crystal, symmetry, system, theory, average volume per atom [Å³/atom], measured
CaYCo, Cmcm, FM state, r2SCAN, 28.2, -
L10 PtMn, -, uniaxially strained by +2.25% along [100], HISS, 15.5, unstrained PtMn (P4/mmm): volume 14.66 Å³/atom (diffraction)